When Hg2TeS (R-3m) (on the lattice of Pb2TeS) is calculated with DFT (PBE), the density of states within about 0.2 eV of the Fermi level is 0.693 states/eV per atom, the mean Fermi velocity is 4.140 10⁵ m/s, the elastic constant C11 is 16.94 GPa, the elastic constant C12 is 17.48 GPa, the elastic constant C13 is 7.47 GPa and the elastic constant C33 is 29.10 GPa.
We ran DFT (PBE) on CdI2-type IrTe<sub>2</sub> (uniaxial [11-20] strain of +2.25%) and found that its density of states within about 0.2 eV of the Fermi level is 0.582 states/eV per atom and its mean Fermi velocity is 5.744 10⁵ m/s.
When CdI2-type TiTe<sub>2</sub> (biaxially strained by +1% in the (0001) plane) is calculated with DFT-LDA, the density of states within about 0.2 eV of the Fermi level is 0.485 states/eV per atom, the mean Fermi velocity is 4.310 10⁵ m/s, the energy relative to the unstrained cell is 1.757 meV/atom and the mean in-plane stress, positive in tension is 1.113 GPa.
We ran SCAN on ordered TlGaSe<sub>0.5</sub>Te<sub>1.5</sub> (Pmm2) (at p = 4.5 GPa) and found that its density of states within about 0.2 eV of the Fermi level is 0.283 states/eV per atom.
When SrZrPd4Ga4 (P4mm) is calculated with DFT (PBEsol), the density of states within about 0.2 eV of the Fermi level is 0.588 states/eV per atom.
We ran DFT (PBE) on TiVGe2 (Pmmm) and found that its density of states within about 0.2 eV of the Fermi level is 0.748 states/eV per atom.
We ran r2SCAN+rVV10 on GeSe (P6<sub>3</sub>/mmc) and found that its density of states within about 0.2 eV of the Fermi level is 0.100 states/eV per atom.
When rock salt InAs is calculated with PW91, the density of states within about 0.2 eV of the Fermi level is 0.608 states/eV per atom and the mean Fermi velocity is 8.017 10⁵ m/s.
When Cd4SnS3Te2 (I4mm) is calculated with DFT-LDA, the density of states within about 0.2 eV of the Fermi level is 0.208 states/eV per atom.
When Nb<sub>2</sub>CN (P4/mmm) is calculated with revPBE, the density of states within about 0.2 eV of the Fermi level is 0.416 states/eV per atom and the mean Fermi velocity is 8.312 10⁵ m/s.
When TiVC<sub>2</sub> (R-3m) is calculated with PBEsol+SOC, the density of states within about 0.2 eV of the Fermi level is 0.409 states/eV per atom and the mean Fermi velocity is 4.177 10⁵ m/s.
When Ni<sub>3</sub>Cu<sub>4</sub> (C2/m) is calculated with DFT-LDA (remark: doubtful), the density of states within about 0.2 eV of the Fermi level is 0.837 states/eV per atom.
We ran revTPSS on Cu2TiPd (P4/mmm) and found that its density of states within about 0.2 eV of the Fermi level is 1.237 states/eV per atom, its mean Fermi velocity is 2.131 10⁵ m/s, its spin polarisation near the Fermi level is 29.00 % and its largest spin moment on one atom is 0.739 μB.
We ran PBE+D3(BJ) on MoN (I4/mmm) (remark: doubtful: the k-mesh, or the interpolation on it, may be too coarse) and found that its density of states within about 0.2 eV of the Fermi level is 0.459 states/eV per atom.
When RhCu (P-6m2) is calculated with DFT (PBE) (remark: doubtful), the density of states within about 0.2 eV of the Fermi level is 1.276 states/eV per atom, the spin polarisation near the Fermi level is -30.05 % and the largest spin moment on one atom is 0.448 μB.
When a sheet of Nb2SeTe3 is calculated with WC, the density of states within about 0.2 eV of the Fermi level is 0.906 states/eV per atom.
We ran DFT (PBEsol) on a free-standing 2D crystal of HfPbPBr and found that its density of states within about 0.2 eV of the Fermi level is 0.397 states/eV per atom.
We ran DFT (PBEsol) on rock-salt LaSe (Fm-3m) and found that its density of states within about 0.2 eV of the Fermi level is 0.584 states/eV per atom, its mean Fermi velocity is 7.020 10⁵ m/s, its shear modulus (Hill average) is 34.20 GPa, its Young's modulus (Hill average) is 89.54 GPa, its elastic constant C11 is 196.1 GPa and its elastic constant C12 is 19.28 GPa.
When 4H-Ag is calculated with r2SCAN meta-GGA, the density of states within about 0.2 eV of the Fermi level is 0.260 states/eV per atom and the mean Fermi velocity is 14.27 10⁵ m/s.
We ran DFT (PBEsol) on ScTe (P6<sub>3</sub>/mmc) (uniaxially strained by +3% along [0001], zero transverse strain) (remark: doubtful: the average over energy may be far from the value at the Fermi level itself, and can even change the other way) and found that its density of states within about 0.2 eV of the Fermi level is 0.611 states/eV per atom.
We ran PW91 on L12 Fe<sub>3</sub>Pt (at p = 3 GPa) and found that its density of states within about 0.2 eV of the Fermi level is 1.091 states/eV per atom, its mean Fermi velocity is 2.952 10⁵ m/s, its spin polarisation near the Fermi level is -55.26 % and its largest spin moment on one atom is 2.701 μB. Experimentally, Fe3Pt (Pm-3m) at ambient pressure has an ordered moment of 2.7 μB (for Fe).
We ran AM05 on Ni<sub>2</sub>AgCuAl<sub>2</sub> (Amm2) (biaxially strained by +2.4% in the (001) plane) and found that its density of states within about 0.2 eV of the Fermi level is 0.397 states/eV per atom, its energy relative to the unstrained cell is 15.26 meV/atom and its mean in-plane stress, positive in tension is 6.169 GPa.
When ZrTa<sub>3</sub>N<sub>4</sub> (R-3m) (at p = 2 GPa) is calculated with DFT (PBE), the density of states within about 0.2 eV of the Fermi level is 0.410 states/eV per atom.
When In<sub>2</sub>O (Pn-3m) is calculated with DFT (PBEsol), the density of states within about 0.2 eV of the Fermi level is 0.518 states/eV per atom.
When W3Nb2 (I4/mmm) (on the lattice of W3Mo2) is calculated with DFT (PBE), the density of states within about 0.2 eV of the Fermi level is 0.502 states/eV per atom.
We ran r2SCAN meta-GGA on PdTe<sub>2</sub> (P-3m1) and found that its density of states within about 0.2 eV of the Fermi level is 0.459 states/eV per atom and its mean Fermi velocity is 7.022 10⁵ m/s.
When a free-standing 2D crystal of NbSSe (+1.5% equibiaxial in-plane strain) is calculated with LDA (VWN)+SOC, the density of states within about 0.2 eV of the Fermi level is 0.925 states/eV per atom.
We ran r2SCAN+rVV10 on FeCoNi<sub>2</sub> (Fm-3m) and found that its density of states within about 0.2 eV of the Fermi level is 0.827 states/eV per atom, its mean Fermi velocity is 3.919 10⁵ m/s, its spin polarisation near the Fermi level is -67.47 % and its largest spin moment on one atom is 3.071 μB.
We ran DFT (PBE) on Ti2Ni2GeSi3 (Pm) (+3% biaxial strain in the (001) plane, other dimensions held) and found that its density of states within about 0.2 eV of the Fermi level is 0.671 states/eV per atom, its energy relative to the unstrained cell is 21.40 meV/atom and its mean in-plane stress, positive in tension is 7.577 GPa.
We ran DFT (PBEsol) on TiNiSi2 (P4/mmm) (+1.5% biaxial strain in the (010) plane) and found that its density of states within about 0.2 eV of the Fermi level is 0.515 states/eV per atom and its mean Fermi velocity is 4.162 10⁵ m/s.
When Ti2CuAl (P4/mmm) (+0.5% biaxial strain in the (001) plane) is calculated with DFT (PBE), the density of states within about 0.2 eV of the Fermi level is 1.003 states/eV per atom.
When IrCo<sub>2</sub>NiAl<sub>4</sub> (P4/mmm) is calculated with DFT (PBEsol), the density of states within about 0.2 eV of the Fermi level is 0.423 states/eV per atom, the spin polarisation near the Fermi level is 31.08 % and the largest spin moment on one atom is 0.395 μB.